titanium tantalum aluminum carbide TiTa₈AlC₆ (No. 187) by GGA-PBE -> magnetic moment 0.0 Bohr magnetons per atom
Pd3Fe (R-3m), on the lattice of Ni3Fe by WC -> magnetic moment 0.7 Bohr magnetons per atom; vs experimental value: unstrained Pd3Fe (Cu3Au type (L1_2), Pm-3m): saturation moment per atom = 0.975 μB
molybdenum chromium antimonide MoCrSb₄ (No. 3), -3% biaxial strain parallel to (010) by GGA-PBE -> magnetic moment 0.0 Bohr magnetons per atom
L10 NiFe by r²SCAN -> magnetic moment 1.7 Bohr magnetons per atom; vs experimental value: Fe0.5Ni0.5 (alloy, Fm-3m): saturation moment per atom = 1.65 μB (magnetisation)
LaYTi2O6 (P3m1), on the lattice of LaYSc2O6 by HSE -> magnetic moment 0.2 Bohr magnetons per atom
Ru₈SiGe₃ (No. 187) by GGA-PBE -> magnetic moment 0.3 Bohr magnetons per atom
Ba4Cr2O7 (Cmce) by r²SCAN -> magnetic moment 0.0 Bohr magnetons per atom
zirconium iron germanide ZrFe₆Ge₆ (No. 191), alternating spin-up and spin-down (0001) planes by GGA-PBE -> magnetic moment 0.0 Bohr magnetons per atom